Computed values

Calculations on BaSrHfS4 (space group Cmcm, no. 63) with DFT (r2SCAN) (remark: doubtful) yield a hole effective mass (harmonic mean over directions) of 0.839 m_0.
With DFT-PBEsol, we obtain for fluorite CaF2 (-0.5% uniaxial deformation along [111]) a hole effective mass (harmonic mean over directions) of 1.983 m_0, an E_strain of 0.099 meV per atom and a uniaxial stress (+ tensile, − compressive) of -0.443 GPa.
Calculations on C8H10 (space group P21/c, no. 14) (at 4 GPa) with SCC-DFTB+LJ (tight binding) (remark: doubtful) yield a hole effective mass (harmonic mean over directions) of 8.904 m_0.
Calculations on BaAl2O4 (space group P6322, no. 182) with MS2 (remark: doubtful) yield a hole effective mass (harmonic mean over directions) of 3.174 m_0.
Calculations on PbCd4S3Se2 (space group Imm2, no. 44) with DFT-PBEsol yield a hole effective mass (harmonic mean over directions) of 1.410 m_0.
With BEEF-vdW, we obtain for Cd2Mg3S3Se2 (space group Imm2) a hole effective mass (harmonic mean over directions) of 0.527 m_0.
Calculations on NaIrS2 (space group P-3m1) with DFT (LDA) yield a hole effective mass (harmonic mean over directions) of 0.858 m_0, a modulus of rigidity (Hill average) of 43.09 GPa, an aggregate Young's modulus Y (VRH) of 110.3 GPa, a second-order elastic constant C11 of 188.9 GPa and a second-order elastic constant C12 of 67.27 GPa.
With DFT (r2SCAN), we obtain for K2SnBrI3 (space group I4mm, no. 107) a hole effective mass (harmonic mean over directions) of 0.136 m_0.
With rev-vdW-DF2, we obtain for CN6O (space group Pnma, no. 62) (+2.25% biaxial strain parallel to (001)) (remark: doubtful) a hole effective mass (harmonic mean over directions) of 3.382 m_0.
With DFT (LDA), we obtain for Au2GeSe3 (space group Cmc21) (-0.75% biaxial strain in the (100) plane) a hole effective mass (harmonic mean over directions) of 0.820 m_0.
With DFT-PBEsol, we obtain for YGaO3 (space group Pm-3m) a hole effective mass (harmonic mean over directions) of 0.794 m_0, a modulus of rigidity (Hill average) of 107.5 GPa, an aggregate Young's modulus Y (VRH) of 273.6 GPa, a second-order elastic constant C11 of 362.3 GPa and a second-order elastic constant C12 of 120.0 GPa.
With GLLB-SC, we obtain for Rb2LiAuH6 (space group I4/mmm, no. 139) (-0.5% uniaxial deformation along [100]) (remark: doubtful) a hole effective mass (harmonic mean over directions) of 1.176 m_0.
With mBEEF, we obtain for C2F3N (space group Cmc21, no. 36) (at 3 GPa) (remark: doubtful) a hole effective mass (harmonic mean over directions) of 6.581 m_0.
With DFT-PBEsol, we obtain for Sc3BiO7 (space group Cmcm, no. 63) a hole effective mass (harmonic mean over directions) of 1.352 m_0.
With DFT (LDA), we obtain for C5FeS5 (space group C2/c, no. 15) a hole effective mass (harmonic mean over directions) of 1.525 m_0.
Calculations on C8H4N2S2 (space group P21/c, no. 14) with r2SCAN+rVV10 yield a hole effective mass (harmonic mean over directions) of 2.330 m_0.
Calculations on ZrPtS4 (space group P2/m, no. 10) (-0.5% uniaxial deformation along [001]) with optB88-vdW yield a hole effective mass (harmonic mean over directions) of 0.639 m_0.
Calculations on Ruddlesden–Popper Ba3Zr2O7 with DFT (r2SCAN) (remark: doubtful) yield a hole effective mass (harmonic mean over directions) of 1.485 m_0.
With DFT-PBEsol, we obtain for Rb2HgSnSe4 (space group I-42m, no. 121) (at the lattice parameters of K2HgSnSe4) a hole effective mass (harmonic mean over directions) of 0.589 m_0, a modulus of rigidity (Hill average) of 14.57 GPa, an aggregate Young's modulus Y (VRH) of 37.52 GPa, a second-order elastic constant C11 of 49.76 GPa and a second-order elastic constant C12 of 17.43 GPa.
Calculations on ordered K0.25Rb0.75LiTe (space group I4mm, no. 107) with DFT-PBEsol (remark: doubtful) yield a hole effective mass (harmonic mean over directions) of 0.756 m_0.
With DFT (LDA), we obtain for S (space group P3221, no. 154) (+1.5% biaxial strain parallel to (11-20)) (remark: doubtful: it relaxed to a cell whose proportions differ from the given one's by over 8%) a hole effective mass (harmonic mean over directions) of 1.181 m_0, an E_strain of 2.420 meV per atom and a mean in-plane stress σ∥ (positive = tensile) of 1.283 GPa.
With GFN1-xTB (tight binding), we obtain for AlB4N5 (space group I-4m2) (-1.5% biaxial strain in the (100) plane) (remark: doubtful) a hole effective mass (harmonic mean over directions) of 2.076 m_0.
With r2SCAN-L, we obtain for AgTlSiSe4 (space group I-4, no. 82) (remark: doubtful) a hole effective mass (harmonic mean over directions) of 0.393 m_0.
Calculations on Cs2HgSe2 (space group C2/m, no. 12) with mTASK yield a hole effective mass (harmonic mean over directions) of 0.983 m_0.
With DFT (r2SCAN), we obtain for kesterite Cu2ZnSiS4 (space group I-4) a hole effective mass (harmonic mean over directions) of 1.143 m_0, a modulus of rigidity (Hill average) of 38.78 GPa, an aggregate Young's modulus Y (VRH) of 101.3 GPa, a second-order elastic constant C11 of 119.8 GPa and a second-order elastic constant C12 of 68.31 GPa.
Calculations on Mg2CdZn4O7 (space group R3m, no. 160) (-1.5% uniaxial deformation along [0001]) with DFT-PBEsol yield a hole effective mass (harmonic mean over directions) of 0.537 m_0, an E_strain of 1.590 meV per atom and a uniaxial stress (+ tensile, − compressive) of -2.571 GPa.
With r2SCAN+D3(BJ), we obtain for C16H11BrO (space group P1, no. 1) a hole effective mass (harmonic mean over directions) of 2.590 m_0.
With DFT-PBEsol, we obtain for CdSiBr6 (space group R-3) a hole effective mass (harmonic mean over directions) of 1.079 m_0, a modulus of rigidity (Hill average) of 14.23 GPa, an aggregate Young's modulus Y (VRH) of 36.39 GPa, a second-order elastic constant C11 of 40.85 GPa and a second-order elastic constant C12 of 13.67 GPa.
Calculations on Mg2CuAlS4 (space group I-42m, no. 121) (at the lattice parameters of Mg2CuAlSe4) with SCAN (remark: doubtful) yield a hole effective mass (harmonic mean over directions) of 4.987 m_0.
With DFT (LDA), we obtain for AuCl3 (space group P21/c, no. 14) (ε_biax = +3% in the (001) plane, all other strains zero) (remark: doubtful) a hole effective mass (harmonic mean over directions) of 2.364 m_0.
With DFT (r2SCAN), we obtain for keatite (SiO2) (+0.75% uniaxial deformation along [001]) (remark: doubtful) a hole effective mass (harmonic mean over directions) of 3.005 m_0.
With rVV10, we obtain for 2H-WS2 (sheared by +1.2% between the [11-20] and [1-100] axes) a hole effective mass (harmonic mean over directions) of 0.677 m_0, an E_strain of 0.725 meV per atom and a τ of 1.040 GPa. Experimentally, WS2 (single layer, P63/mmc) has a hole mass of 0.4 m_e (monolayer, film, 110 K, ARPES).